First-principles data

Calculations on N substituting for O in ThO2 (Fm-3m) (1 in 16) with DFT (PBEsol) yield a total magnetization of the cell of 1 μB and a maximum spin magnetic moment on a single atom of 0.522 μB.

With BLYP, we obtain for a neutral vanadium antisite on the Ta site (14-fold site) in monoclinic Ta₃V (#10) (-0.8% biaxial strain in the (001) plane (cubic {211}), 32-atom supercell, Ta-rich conditions) (remark: doubtful: it includes the strain energy of another functional's geometry) a formation energy E_f of -0.75 eV.

Calculations on the (001) surface of WMo2Si6 (C222) (6.6 Å film) with DFT (PBE) yield an electron work function of 4.27 eV.

With DFT (LDA), we obtain for the (100) surface of LaSbTe (P4/nmm) (10.9 Å film) an electron work function of 4.55 eV.

With DFT (r2SCAN), we obtain for Nᵢ⁰ in metallic rhodium (relative to the pure elements, supercell of 27 atoms) a formation energy E_f of 1.83 eV.

With DFT (LDA), we obtain for orthorhombic ZrGa₂ (#65) (remark: doubtful: it includes the strain energy of another functional's geometry) a formation energy per atom of -0.62 eV per atom.

With DFT (PBE), we obtain for a (100)-oriented surface of tetragonal TiVO₄ (#119) (film 5.6 angstroms in thickness) a density of states within about 0.2 eV of the Fermi energy of 0.256 states/eV per atom, a DOS spin polarization near E_F of 75.57 % and a maximum spin magnetic moment on a single atom of 0.669 μB.

Calculations on the (11-20) surface of WSiC2 (R3m) (6.2 Å film) with DFT (PBEsol) (remark: doubtful: the gap is so narrow that the bands may be crossed or inverted) yield a calculated E_g^dir of 0.261 eV.

Calculations on monoclinic In₃NAsSb (#8) with DFT (PBEsol) yield a density of states within about 0.4 eV of the Fermi energy of 0.210 states/eV per atom.

Calculations on v(Te)⁰ in trigonal Ge₃SSeTe (#156) (cell size N_atoms = 24) with HSE06@PBE yield a calculated maximum gap around the Fermi energy of 0.667 eV and a calculated HOMO-LUMO gap of 0.667 eV.

Calculations on trigonal MgHgZnTe₃ (#156) with DFT (PBEsol) yield a stiffness matrix element C13 of 28.10 GPa, a stiffness matrix element C33 of 73.90 GPa, a stiffness matrix element C44 of 12.19 GPa, a Poisson's ratio from the Hill-averaged bulk and shear moduli of 0.341, a longitudinal sound velocity v_l (polycrystalline) of 3.250 km s⁻¹ and a transverse acoustic velocity v_T in polycrystalline form of 1.597 km s⁻¹.

In experiments on CdS (P63mc), the bulk modulus is 60.7 GPa. Calculations on zincblende cadmium(II) sulfide with DFT (PBEsol) yield a B_0 of 61 GPa.

With HSE06@PBE, we obtain for a (112̄0)-oriented surface of trigonal MgZnSSe (#156) (film 4.0 angstroms in thickness) an electron affinity of 3.04 eV.

With DFT (PBEsol), we obtain for a (001)-oriented surface of low cristobalite (silicon(IV) oxide) (film 5.2 angstroms in thickness) (remark: doubtful) a geometric slab thickness excluding atomic radii of 4.128 Å.

Calculations on a (112̄0)-oriented surface of rhombohedral In₂GaAl₂Sb₅ (#160) (film 4.5 angstroms in thickness) with PET-OMat-S (machine-learned potential) yield an E_surf of 0.36 J/m^2.

With DFT (PBE), we obtain for a (110)-oriented surface of alpha-elemental tantalum (film 11.6 angstroms in thickness) a density of states within about 0.2 eV of the Fermi energy of 1.359 states/eV per atom.

With DFT (r2SCAN), we obtain for the (10-10) surface of NiAs-type MgTe (P63/mmc) (7.2 Å film) an electron affinity of 3.90 eV.

Calculations on V substituting for Ti (4-fold site) in ZrTiO4 (Cm) (25% V) with DFT (PBEsol) yield a total magnetization of the cell of 1 μB.

With TPSS, we obtain for a (112̄0)-oriented surface of rhombohedral bismuth antimonide (#160) (film 11.0 angstroms in thickness) (remark: doubtful: the gap is so narrow that the bands may be crossed or inverted) a calculated E_g^dir of 0.245 eV.

With DFT (PBEsol), we obtain for a (101̄0)-oriented surface of trigonal Nb₂N₃ (#164) (film 7.8 angstroms in thickness) a density of states within about 0.2 eV of the Fermi energy of 0.242 states/eV per atom.

Calculations on Nᵢ⁰ in trigonal InGaN₂ (#156) (relative to the pure elements, supercell of 36 atoms) with PBEsol+D3 (remark: doubtful: it includes the strain energy of another functional's geometry) yield a formation energy E_f of 2.81 eV.

With DFT (PBEsol), we obtain for v(N)⁰ in alpha-trilithium nitride (32-atom host supercell, N-rich regime) a formation energy E_f of 2.74 eV.

With DFT (PBE), we obtain for the (100) surface of Au3In (Pmmn) (4.7 Å film) (remark: doubtful: it includes the strain energy of another functional's geometry) an E_surf of 0.44 J/m^2.

In the lab, FeS2 (Pa-3) shows a formation enthalpy of -178.2 kJ/mol, or -0.6156 eV/atom. Calculations on pyrite iron disulphide with PET-OMat-S (machine-learned potential) yield a formation energy per atom of -0.52 eV per atom.